DFT results

With HSE06 hybrid DFT, we obtain for BaSrCaFeO6 (F-43m) a net magnetic moment of 0.40 μB/atom.

Calculations on Fe5Co6In (Immm) with HSE06 hybrid DFT yield a net magnetic moment of 2.08 μB/atom.

Calculations on Co2Ni2SnGe (Pmc21) with DFT (PBEsol) yield a net magnetic moment of 0.13 μB/atom.

With r2SCAN meta-GGA, we obtain for alpha-Sr2VO4 (-0.75% (001) biaxial strain) a net magnetic moment of 0.14 μB/atom.

Calculations on Nb3CoFe2 (P4/mmm) with DFT (PBEsol) yield a net magnetic moment of 0.57 μB/atom.

With HISS, we obtain for Sc3Cu4 (I4/mmm) (+1.6% (001) biaxial strain) a net magnetic moment of 0.13 μB/atom.

With DFT (PBEsol), we obtain for CsCr5Se8 (C2/m) (at 2 GPa) (remark: doubtful: the k-mesh, or the interpolation on it, may be too coarse) a net magnetic moment of 1.07 μB/atom.

With PBE+U, we obtain for Co3ZnMn8O16 (P-4m2) a net magnetic moment of 0.11 μB/atom.

Calculations on Fe9Co2Pd (P4/mmm) with DFT-LDA yield a net magnetic moment of 2.12 μB/atom.

With DFT (PBEsol), we obtain for Mn3ZnC2 (P63/mmc) (spins ferromagnetic) a net magnetic moment of 0.88 μB/atom.

With r2SCAN meta-GGA, we obtain for Cs2InCrBr6 (Fm-3m) (remark: not the ground state) a net magnetic moment of 0.30 μB/atom.

With vdW-DF-C09, we obtain for Cs3FeO4 (I4/mmm) a net magnetic moment of 0.60 μB/atom.

With r2SCAN+rVV10, we obtain for HfMnTe4 (P-3m1) a net magnetic moment of 0.51 μB/atom.

With HSE06 hybrid DFT, we obtain for ReCoIn (I4mm) a net magnetic moment of 0.31 μB/atom.

With HSE06 hybrid DFT, we obtain for GeCu2O4 (C2/c) (-1% (110) biaxial strain) a net magnetic moment of 0.00 μB/atom.

With DFT (PBEsol), we obtain for Sr2CuFeO3Se (P4/nmm) a net magnetic moment of 0.54 μB/atom.

Calculations on MgVO3 (Cmcm) (+1.6% (100) biaxial strain) with r2SCAN meta-GGA yield a net magnetic moment of 0.20 μB/atom.

Calculations on C4H10Br2CuN10 (P-1) (at 2 GPa) with r2SCAN+D3(BJ) yield a net magnetic moment of 0.04 μB/atom.

With N12, we obtain for Ir4Co4Si3Ge (Pm) a net magnetic moment of 0.19 μB/atom.

Calculations on CoAgCu3 (R3m) with r2SCAN meta-GGA yield a net magnetic moment of 0.36 μB/atom.

Calculations on 2H delafossite CuCrO2 (up-up-down-down antiferromagnetic order) with LDA+U yield a net magnetic moment of 0.00 μB/atom.

Calculations on W2VS4Se2 (P3m1) (opposite spins on successive (10-10) layers) with r2SCAN+D3(BJ) yield a net magnetic moment of 0.00 μB/atom.

With vdW-DF2, we obtain for Ba2RuCdO6 (Fm-3m) a net magnetic moment of 0.20 μB/atom.

Calculations on Co5Si (Cmmm) (on the lattice of Co5Ge) with DFT (PBEsol) yield a net magnetic moment of 1.00 μB/atom.

Calculations on Mg6FeS6O2 (I4/mmm) with r2SCAN meta-GGA yield a net magnetic moment of 0.13 μB/atom.

Calculations on Fe3Sn (P63/mmc) (parallel spins) with SOGGA yield a net magnetic moment of 1.63 μB/atom. Measurements on Fe3Sn (P63/mmc) find a saturation moment per atom of 1.7 μB (single crystal, 2 K, SQUID magnetometry).

Calculations on Co4Ni5Pt (Amm2) (+3.6% shear strain between [100] and [001]) with DFT (PBEsol) yield a net magnetic moment of 1.03 μB/atom.

Calculations on Zr4FeN2 (Cmcm) (opposite spins on successive (001) layers) with HSEsol yield a net magnetic moment of 0.00 μB/atom.

With r2SCAN+rVV10, we obtain for Ca2Ag2MnNi7 (Pm) a net magnetic moment of 0.60 μB/atom.

Calculations on Nd2CuO4 (I4/mmm) (at 3 GPa) with r2SCAN meta-GGA yield a net magnetic moment of 0.82 μB/atom.

Calculations on MoGeO4 (P-421m) with DFT (PBEsol) yield a net magnetic moment of 0.23 μB/atom.

With r2SCAN meta-GGA, we obtain for CoNi2 (C2/m) (-2% axial strain in the [010] direction) a net magnetic moment of 1.06 μB/atom.